Within PBEsol+DMFT, La₂Rh₄PdAs₃ in P-4m2, No. 115 is found to have a largest persistent d-electron local moment in the paramagnet of 0.048 μ_B, a largest unscreened (instantaneous) d-shell local moment of 1.211 μ_B and a quasi-particle mass in units of the bare band mass of 1.075.
Ba₂SrCl₆ in P-62m, No. 189 was studied in AM05 (remark: doubtful: it includes the strain energy of another functional's geometry), where its formation energy from the elements equals -2.49 eV/atom.
Within r2SCAN meta-GGA, InGaB₂Sb₄ in P1, No. 1 is found to have a volume per atom of 24.6 Å³/atom.
In experiments on SiC (3C, F-43m), the smallest direct gap is 6.0 eV (298 K). 6H-SiC was studied in DD-RSH-CAM, where its theoretical minimum vertical band gap equals 4.392 eV.
MgZnMo₂O₈ in P2, No. 3 (applied [010]–[001] shear of +1.5%) was studied in HSE06@PBE, where its theoretical minimum vertical band gap equals 4.227 eV.
MgAl2O4 in R3m (-2.4% uniaxial strain along [11-20]) was studied in HSE06 hybrid DFT, where its theoretical minimum vertical band gap equals 6.663 eV, its strain energy per atom equals 5.155 meV atom⁻¹ and its σ (uniaxial, tension positive) equals -7.414 GPa.
Measurements on InP (phase not stated) find a band gap of 1.35 eV (p-type layer). rock-salt InP in Fm-3m (+2.4% uniaxial strain along [110], other dimensions held) was studied in HSE03, where its theoretical Eg equals 0.00 eV.
Experimentally, CdZn3O4 (alloy, P63mc) has a band gap of 2.46 eV (film, near-band-edge luminescence). Within HSE06@PBE, CdZn₃O₄ in Cm, No. 8 is found to have a theoretical Eg of 1.95 eV.
AlInTe₃ in R3m, No. 160 was studied in HSE06+D3, where its ρ_calc equals 5.530 g/cm3, its avg. NN distance rNN equals 2.760 angstrom, its cell parameter a equals 4.168 angstrom, its lattice parameter c equals 31.41 angstrom and its d_avg (Te site to first-shell neighbours) equals 2.806 angstrom.
PbGeSi₄N₈ in I-4, No. 82 (applied [100]–[001] shear of +4.5%) was studied in GFN1-xTB (tight binding), where its electron band mass equals 0.78 m_e.
SnMo₂S₄Te₂ in Cm, No. 8 was studied in r2SCAN+rVV10, where its volume per atom equals 23.6 Å³/atom.
In the lab, SnS2 (hexagonal, P-3m1) shows a density of 4.5 g/cm³. Within HSE06+D3, SnS₂ in P2₁/c, No. 14 is found to have a cell parameter a of 6.339 angstrom, a cell parameter along the b axis of 8.835 angstrom, a lattice parameter c of 6.393 angstrom, a ρ_calc of 3.449 g/cm3, an avg. NN distance rNN of 2.399 angstrom and a β (conventional cell) of 100.4 deg.